Computed values

crystal	space group	system	experimental value	theory	result
zincblende mercuric telluride	-	(001)-plane biaxial strain: -1.2%	unstrained HgTe (F-43m): thermal conductivity = 2.5 W/(m K) (300 K); unstrained HgTe (sphalerite, F-43m): thermal conductivity = 2 W/(m K) (300 K)	PET-MAD-S 1.6+D3(BJ) (machine-learned potential)	lowest Γ-point phonon frequency excluding acoustic modes (imaginary reported as negative) 106.1 cm⁻¹; lattice thermal conductivity (κ_xx + κ_yy + κ_zz)/3 at 300 K 1.173 W/m-K; 300 K lattice thermal conductivity (LTC) transverse to the c axis 1.153 W/m-K; κ_ph ∥ c at 300 K 1.213 W/m-K; average lattice thermal conductivity of the isotopically pure crystal at 300 K 1.176 W/m-K
AlFeHfIr	F-43m	keeping the HfFeIrIn lattice	-	MACE-MPA-0 (machine-learned potential)	lowest Γ-point phonon frequency excluding acoustic modes (imaginary reported as negative) 120.1 cm⁻¹
O2S3Sb2Sr2	C2/m	-	-	PBEsol+D3	lowest Γ-point phonon frequency excluding acoustic modes (imaginary reported as negative) 69.00 cm⁻¹
Au2CuIn2Pd	P-4m2	-	-	SevenNet-l3i5 (machine-learned potential)	lowest Γ-point phonon frequency excluding acoustic modes (imaginary reported as negative) 50.28 cm⁻¹